Q: What does PET-OMat-S (machine-learned potential) give for InBr3 in P63/m (remark: doubtful: it relaxed to a cell whose proportions differ from the given one's by over 8%)?
A: The volume is 48 Å³/atom.
As measured, InBr3 (C2/m) has a volume of 30.33 Å³/atom (diffraction).